{"compound": "PbAl2ZrO6", "space_group": "P4/mmm, tetragonal", "method": "DFT (PBEsol)", "formation energy per atom [eV per atom]": -2.63}
{"compound": "cubic double perovskite Ba2AgO6I", "method": "DFT (PBE)", "formation energy per atom [eV per atom]": -1.39}
{"compound": "Si3As4", "space_group": "P63/m", "method": "PET-OMat-S (machine-learned potential)", "formation energy per atom [eV per atom]": 0.21}
{"compound": "Sm3Fe2GeSi2", "space_group": "Cmcm", "method": "DFT (PBE)", "formation energy per atom [eV per atom]": -0.60}
{"compound": "Cu6InBi", "space_group": "Pmm2, orthorhombic", "method": "revTPSS", "remark": "doubtful: it includes the strain energy of another functional's geometry", "formation energy per atom [eV per atom]": 0.08}
{"compound": "ZrCu", "space_group": "R-3m", "method": "DFT (PBE)", "formation energy per atom [eV per atom]": 0.16}
{"compound": "SnGeSeTe", "space_group": "P4mm, tetragonal", "method": "DFT (r2SCAN)", "formation energy per atom [eV per atom]": -0.21}
{"compound": "ordered AlP0.25As0.75", "space_group": "P-43m, cubic", "method": "DFT (PBEsol)", "formation energy per atom [eV per atom]": -0.47}
{"compound": "HgCdSeTe", "space_group": "R3m, rhombohedral", "method": "PET-MAD-S 1.6 (machine-learned potential)", "formation energy per atom [eV per atom]": -0.45}
{"compound": "Y3Sc2InP6", "space_group": "P3m1, trigonal", "method": "PET-OMAD-S (machine-learned potential)", "formation energy per atom [eV per atom]": -1.31}
{"compound": "Sc2InBN4", "space_group": "R-3m, rhombohedral", "method": "DFT (PBEsol)", "formation energy per atom [eV per atom]": -0.55}
{"compound": "Mg2CdZn3O6", "space_group": "Cm, monoclinic", "method": "r²SCAN+D3(BJ)", "remark": "doubtful: it includes the strain energy of another functional's geometry", "formation energy per atom [eV per atom]": -1.97}
{"compound": "SnCdO2", "space_group": "P4mm, tetragonal", "method": "SCAN", "remark": "doubtful: it includes the strain energy of another functional's geometry", "formation energy per atom [eV per atom]": -1.10}
{"compound": "KNbO3", "space_group": "C2/m, monoclinic", "method": "r²SCAN+D3(BJ)-ATM", "formation energy per atom [eV per atom]": -2.69, "measured": "KNbO3 (orthorhombic perovskite, Amm2): formation enthalpy = -1336 kJ/mol (powder, 298 K, oxide melt solution calorimetry with thermochemical cycle)"}
{"compound": "ReAg", "space_group": "Cmmm, orthorhombic", "method": "DFT (PBE)", "formation energy per atom [eV per atom]": 0.70}
{"compound": "KTaO3", "space_group": "Pnma", "method": "vdW-DF-cx", "remark": "doubtful: it includes the strain energy of another functional's geometry", "formation energy per atom [eV per atom]": -2.55, "measured": "KTaO3 (perovskite, Pm-3m): formation enthalpy = -1408 kJ/mol (powder, calorimetry)"}